Simulation summary

AlB2-type zirconium diboride / r²SCAN / N(E) within ~0.2 eV of E_F 0.095 states/eV per atom / direction-averaged ω_p 4.512 eV / in-plane Drude plasma frequency 4.562 eV / ħω_p,c 4.410 eV / orientationally averaged ρλ figure of merit 23.15 10⁻¹⁶ Ω m² / ρλ perpendicular to the c-axis 22.58 10⁻¹⁶ Ω m²
Au (Im-3m) / MACE-MPA-0 (machine-learned potential) / atomic volume 18.2 A^3/atom [observed: Au (Fm-3m): volume = 16.88 Å³/atom (293 K, diffraction)]
rutile tin dioxide, -1.5% biaxial strain in the (001) plane / rigid-ion Morse (force field) / energy relative to the unstrained structure 7.008 meV per atom / mean in-plane normal stress in the tension-positive convention -6.402 GPa
Ca₂BeN₂ (I4/mmm) / PBEsol / C33 228.5 GPa / C44 18.50 GPa / Poisson's ratio (Hill) 0.300 / polycrystalline P-wave velocity 7.379 km s⁻¹ / transverse acoustic velocity v_T in polycrystalline form 3.944 km s⁻¹ / Debye temperature from elastic wave velocities 541.8 K